According to WC, LiCdPS4 in I-4 has a calculated direct band gap of 2.994 eV.
At the GGA-PBEsol level, Nb2Cr in I4/mcm shows a C33 of 213.8 GPa, a C44 of 24.70 GPa, a ν_H of 0.425, an aggregate compressional wave velocity V_P of 5.277 km s⁻¹, a v_t (polycrystal) of 1.901 km s⁻¹ and a θ_D from elastic constants of 255.1 K.
According to r²SCAN, MgHg2Cd2S5 in Imm2 (with the lattice vectors of MgHg2Zn2S5) (remark: without LO-TO splitting) has a highest optical phonon frequency at Γ of 418 cm⁻¹.
According to HSE, FePtNi2 in P4/mmm (remark: without LO-TO splitting) has a highest optical phonon frequency at Γ of 259 cm⁻¹.
According to DFT-LDA, Zr4AuGe in I422 has a density of states within about 0.2 eV of the Fermi energy of 1.101 states/eV per atom.
At the r²SCAN level, Al2GeSe in I-42d (+3% isotropic strain within the (001) plane) shows an elastic strain energy of 12.49 meV per atom and an average in-plane normal stress (+ tensile, − compressive) of 2.713 GPa.
According to PET-OMAD-S (machine-learned potential), Cu2HgCl3I in P1 has a θ_D from elastic constants of 132.5 K.
At the r²SCAN level, NbMoNiAl in F-43m shows a ρ of 7.748 g/cc, a ⟨d_NN⟩ of 2.673 Å, a lattice constant a of 6.174 Å and an average nearest-neighbor distance at the 8-coordinate Nb site of 2.673 Å.
At the GGA-PBEsol level, Mn2Fe4AlSn5 in Immm shows an enthalpy of formation of -0.07 eV per atom.
According to GGA-PBEsol, α-Ga2O3 (+4.5% uniaxial strain parallel to [1-100]) has a lowest zone-center optical phonon frequency (negative if imaginary) of 139.4 cm⁻¹, an average high-frequency dielectric constant of 4.544 and a n_∞ (orientational average) of 2.132. In experiments on Ga2O3 (R-3c), the refractive index is 2.01 (film, 269 nm, at 633 nm, spectroscopic ellipsometry). In experiments on unstrained Ga2O3 (α, corundum, R-3c), the electronic permittivity is 3.69.
At the HISS level, SiO2 in I-42d (+2% uniaxial strain parallel to [110]) shows a calculated direct band gap of 8.426 eV. Measurements on unstrained SiO2 (P42/mnm) find an optical gap of 8.75 eV (single crystal, 290 K, optical absorption threshold).
According to GGA-PBEsol, MgTe in F-43m (+1% uniaxial strain parallel to [110]) has a calculated band gap E_g of 2.31 eV. As measured, unstrained MgTe (F-43m) has a band gap of 3.5 eV (quoted in the Experimental column of Table 1).
According to HSE, Mg2HgZn2O5 in R3m has a calculated direct band gap of 1.252 eV.
At the HSE06+BSE level, Mg3ZnO4 in P-6m2 shows an exciton binding energy (lowest direct state) of 0.621 eV, a lowest optically allowed excitonic transition energy of 3.788 eV and a BSE refractive index at 589 nm of 1.815.
According to GGA-PBEsol, Fe6GaGe in P4/mmm has a net magnetization of 1.66 Bohr magnetons per atom.
According to HISS, LaLuNb2O8 in Cm has a calculated direct band gap of 5.305 eV.
At the HSE06+D3(BJ) level, Al4O4I3Br in Cm shows a volume per atom of 18.2 Å^3/atom.
At the r²SCAN level, Sr2AuAl7 in P-4m2 shows a resistivity ρ at 300 K of 19.2 micro-ohm cm.
According to HSE, VAs2 in P6422 has an enthalpy of formation of -0.01 eV per atom.
At the r²SCAN level, Nb4SnC2P in P-6m2 (with the lattice vectors of Nb4GaC2P) shows a ρ_ab (phonon-limited, 300 K) of 18.53 micro-ohm cm, a phonon contribution to the c-axis resistivity at 300 K of 52.44 micro-ohm cm, an electron-phonon coupling strength λ of 0.509 and an electron mean free path at 300 K of 5.709 nm.
At the r²SCAN level, Sc3Ir2In3 in P-62m shows an enthalpy of formation of -0.77 eV per atom.
According to DFT-LDA, FeCu4S4 in I-42m (+1% uniaxial strain parallel to [001]) has a density of states within about 0.2 eV of the Fermi energy of 0.394 states/eV per atom, a DOS spin polarization near E_F of 71.87 % and a largest local magnetic moment (spin contribution) of 2.868 Bohr magnetons.
According to r²SCAN, Y2CuAu in Fm-3m has an enthalpy of formation of -0.59 eV per atom.
At the PBEsol+D3 level, LiInS2 in R-3m shows a polycrystalline shear modulus in the Voigt-Reuss-Hill approximation of 42.04 GPa, a Hill Young's modulus E_H of 101.7 GPa, a C11 of 131.7 GPa, a C12 of 34.98 GPa and a C13 of 28.27 GPa.
According to MS1, InAl2AsP2 in P3m1 has a hole effective mass m_h* harmonically averaged over directions of 0.296 mₑ.
According to r²SCAN, Ga3AlBi3As in Pm (with the lattice vectors of Ga3AlSb3As) has a density of states within about 0.2 eV of the Fermi energy of 0.041 states/eV per atom.
According to HSE, La2CoNiSe6 in R-3 has a density of states within about 0.4 eV of the Fermi energy of 0.352 states/eV per atom.
According to M06-SX, MgPt3O8 in R-3m has a calculated band gap E_g of 0.00 eV.
At the rMS-RPBEl level, GeSbTe3 in R-3 (remark: doubtful: it includes the strain energy of another functional's geometry) shows an enthalpy of formation of -0.08 eV per atom.
At the SevenNet-l3i5 (machine-learned potential) level, Rb4Br2IClF4 in Amm2 shows a polycrystalline shear modulus in the Voigt-Reuss-Hill approximation of 5.80 GPa, a Hill Young's modulus E_H of 15.37 GPa, a ν_H of 0.326, an aggregate compressional wave velocity V_P of 2.528 km s⁻¹, a v_t (polycrystal) of 1.286 km s⁻¹ and a θ_D from elastic constants of 139.3 K.
According to r²SCAN, CsKLi2ZrS4 in P2 has a ρ of 2.677 g/cc, a ⟨d_NN⟩ of 2.671 Å, a lattice constant a of 6.123 Å, a length of lattice vector b of 6.079 Å, a lattice constant c of 7.249 Å and a β (conventional cell) of 111.3 degrees.
At the GAM level, Hg3PbSe4 in P-43m shows an aggregate compressional wave velocity V_P of 2.433 km s⁻¹, a v_t (polycrystal) of 0.965 km s⁻¹ and a θ_D from elastic constants of 99.21 K.